crystal, space group, system, theory, remark, result, lab value
ZrPd2O6, P-31m, -, MS2, doubtful, electron effective mass 0.87 m_e, -
zincblende MnTe, -, -, DFT (PBEsol), not the ground state, density of states within about 0.2 eV of the Fermi level 0.616 states/eV per atom; mean Fermi velocity 2.131 10⁵ m/s; spin polarisation near the Fermi level -55.92 %; shear modulus (Hill average) 10.13 GPa; Young's modulus (Hill average) 27.52 GPa; elastic constant C11 40.93 GPa, "MnTe (F-43m): Young's modulus 34 GPa (film, nanoindentation on the), C11 50 GPa (film, Brillouin light scattering)"
YGaBr6, Fm-3m, -, DFT-LDA, without LO-TO splitting, highest zone-center phonon 224 cm-1, -
LiCdBN2, I-4m2, on the lattice of LiMgBN2, HSE06 hybrid DFT, -, calculated band gap 2.8 eV, -
EuFCl, P4/nmm, -, r2SCAN meta-GGA, -, volume 19 Å³/atom, -
Sc2PdAl4Ge2, I4/mmm, -, PET-OMat-S (machine-learned potential), -, lowest optical phonon at the zone centre (negative if imaginary) 74.42 cm⁻¹, -
Mn2AlB2 MAB phase, -, -2% [001] uniaxial strain, CHGNet 0.3.0 (machine-learned potential), -, "energy relative to the unstrained cell 1.231 meV/atom; uniaxial stress, positive in tension -2.271 GPa", -
Mg2Hg2SSe3, R3m, -, r2SCAN meta-GGA, -, electron effective mass 0.07 m_e, -
ScMn2Zn4, I4/mmm, -, r2SCAN+rVV10, not the ground state, formation energy -0.2 eV/atom, -
orthorhombic MnCoSi, Pnma, +2% biaxial strain in the (001) plane, PET-OMat-S (machine-learned potential), -, volume 12 Å³/atom, unstrained MnCoSi (Pnma): volume 12.34 Å³/atom (diffraction)
CoRhH6, R-3, -, r2SCAN meta-GGA, -, density 5.590 g/cm³; mean distance to the nearest neighbour 1.587 Å; lattice constant a 4.061 Å; lattice constant c 10.48 Å; mean distance from the H site to its 2 nearest neighbours 1.625 Å, -
Ba2RuFeO6, P4/mmm, "P4/mmm-ordered, unlike-pair fraction 67%", SOGGA, -, density of states within about 0.4 eV of the Fermi level 0.586 states/eV per atom; spin polarisation near the Fermi level 15.56 %; largest spin moment on one atom 3.494 μB, -
MoZnO2, R-3m, -, HSE06 hybrid DFT, -, calculated band gap 0.0 eV, -
Li2O, Pnma, +0.75% uniaxial strain along [001], mBJ, doubtful, hole mass (harmonic mean over directions) 1.918 m_e, -
LuAlH6, R-3m, under an applied pressure of 4 GPa, HSE06 hybrid DFT, -, calculated smallest direct gap 3.846 eV; hole mass (harmonic mean over directions) 0.430 m_e, -
NiCuAl4, P3m1, -3% isotropic strain within the (10-10) plane, r2SCAN meta-GGA, -, lattice constant c 12.04 Å; density 4.773 g/cm³; mean distance to the nearest neighbour 2.494 Å; shortest distance from Ni to its first shell of neighbours 2.411 Å; longest distance from Ni to its first shell of neighbours 2.814 Å; strain normal to the (10-10) plane 2.843 %, -
ReO3-type TiF3, -, -, r2SCAN meta-GGA, -, volume 15 Å³/atom, TiF3 (R-3c): volume 14.53 Å³/atom (diffraction)
InAlTeSe2, Cm, on the lattice of InAlTeS2, r2SCAN+D3(BJ), -, electron effective mass 0.46 m_e, -
chalcopyrite MgSiAs2, I-42d, -1.5% biaxial strain in the (100) plane, DFT-LDA, -, volume 23 Å³/atom, -
Ti2Cu4Ni2B, I4/mmm, -, DFT-LDA, doubtful: it includes the strain energy of another functional's geometry, formation energy 0.0 eV/atom, -
Mg2SiGeO6, P1, -0.75% uniaxial strain along [001], HSE06@PBE, -, calculated smallest direct gap 2.486 eV, -
HfZrVSe6, P312, -, HSE06 hybrid DFT, -, calculated band gap 0.0 eV, -
BaCoBi2, Cmcm, spin polarization neglected, DFT (PBEsol), -, volume 27 Å³/atom, -
Au5Zn4Al, P4/mmm, lattice parameters set to Pd5Zn4Al values, HSE06 hybrid DFT, -, calculated band gap 0.0 eV, -